CaCuMgSi2 (I-4m2) (on the lattice of CaAgMgSi2) was studied in hybrid DFT (HSE06), where its calculated electronic band gap equals 0.0 eV. Bi2O2Se (I4/mmm) (-0.5% uniaxial strain along [100]) was studied in hybrid DFT (HSE06), where its calculated electronic band gap equals 1.1 eV. NbIr5 (Cmmm) was studied in DFT (LDA), where its calculated electronic band gap equals 0.0 eV. Ta2NbAsP2 (Amm2) (-3% uniaxial strain along [001], other dimensions held) was studied in DFT (LDA), where its calculated electronic band gap equals 0.0 eV. Within HISS, Hf2TaNbS4Se4 (C2/m) is found to have a calculated electronic band gap of 0.0 eV. MgHg3S2Te2 (Pm) was studied in hybrid DFT (HSE06), where its calculated electronic band gap equals 0.4 eV. Within DFT (LDA), Mg6HgO7 (I4/mmm) is found to have a calculated electronic band gap of 0.0 eV. Within DD-RSH-CAM, YScIn2N4 (Pmm2) is found to have a calculated electronic band gap of 2.4 eV. KTaO3 (Pm-3m) (+1% uniaxial strain along [111]) was studied in DFT (LDA), where its calculated electronic band gap equals 2.1 eV. In the lab, unstrained KTaO3 (perovskite, Pm-3m) shows a band gap of 3.5 eV. Within hybrid DFT (HSE06), SrSiTeO6 (P-6c2) is found to have a calculated electronic band gap of 5.3 eV. CsCl-type RuHf was studied in hybrid DFT (HSE06), where its calculated electronic band gap equals 0.0 eV. PtLiAgSb (F-43m) was studied in hybrid DFT (HSE06), where its calculated electronic band gap equals 0.0 eV. Within hybrid DFT (HSE06), Mo3Ru (P2/m) (on the lattice of Mo3Ag) is found to have a calculated electronic band gap of 0.0 eV. When unstrained Mo3Ru (A15, Pm-3n) is measured, the band gap is 0 eV (a metal, no gap). Within DFT (PBEsol), YAu2Al3 (P6/mmm) is found to have a calculated electronic band gap of 0.0 eV. Within B1WC, NaTlAg2Te2 (P-3m1) is found to have a calculated electronic band gap of 1.1 eV. NaSe (P-1) was studied in hybrid DFT (HSE06), where its calculated electronic band gap equals 2.1 eV. Within vdW-DF, La2CoCuC (P4/mmm) is found to have a calculated electronic band gap of 0.0 eV. ordered Sn0.6Si0.3Ge0.1 (R3m) (at 4.5 GPa) was studied in hybrid DFT (HSE06), where its calculated electronic band gap equals 0.3 eV. Within DFT (r2SCAN), AgAl (Cmcm) (on the lattice of AgSn) is found to have a calculated electronic band gap of 0.0 eV. Within r2SCAN+D3(BJ), ZnGa2SiN4 (I-42m) is found to have a calculated electronic band gap of 3.1 eV. Within hybrid DFT (HSE06), In3Al2PSb4 (R3m) is found to have a calculated electronic band gap of 0.2 eV. Mg2ZnO3 (I4/mmm) (at 8 GPa) was studied in WC, where its calculated electronic band gap equals 2.6 eV. ordered Ga0.8Al0.2As (I-4) was studied in hybrid DFT (HSE06) (remark: doubtful: two programs disagree under PBEsol), where its calculated electronic band gap equals 1.6 eV. In the lab, Ga0.8Al0.2As (alloy, F-43m) shows a band gap of 1.76 eV (film, low temperature, -400 mV bias, photocurrent onset). ordered W0.5Mo0.5S2 (R3m) was studied in evGW0@r2SCAN, where its calculated electronic band gap equals 1.6 eV. Experiment gives W0.5Mo0.5S2 (R3m) a band gap of 2.2 eV (nanostructure, 1 layer, 295 K, scanning tunnelling spectroscopy). SrAl2O4 (C2) (-0.75% biaxial strain in the (010) plane) was studied in DD-r2SCANH, where its calculated electronic band gap equals 8.0 eV. In the lab, unstrained SrAl2O4 (P21) shows an optical gap of 6.5 eV (onset of fundamental absorption in VUV spectra). La2ZrInO (P4/mmm) was studied in HSEsol+SOC, where its calculated electronic band gap equals 0.0 eV. Within hybrid DFT (HSE06), TaPt2 (Cmcm) (+0.75% uniaxial strain along [100]) is found to have a calculated electronic band gap of 0.0 eV. ZnCN2 (R-3m) (-2.4% biaxial strain in the (11-20) plane) was studied in B3LYP, where its calculated electronic band gap equals 3.6 eV. In experiments on unstrained ZnCN2 (I-42d), the band gap is 4.32 eV (indirect gap). Within hybrid DFT (HSE06), CrRh4CuGa2 (P4/mmm) (at 10 GPa) is found to have a calculated electronic band gap of 0.0 eV. YBS3 (C2/m) was studied in GW (G0W0 from HSE06), where its calculated electronic band gap equals 2.9 eV. B2PN (Amm2) was studied in r2SCANh, where its calculated electronic band gap equals 1.1 eV. GeSi2 (I-4m2) (-1% biaxial strain in the (001) plane) was studied in rMGGAC, where its calculated electronic band gap equals 1.0 eV.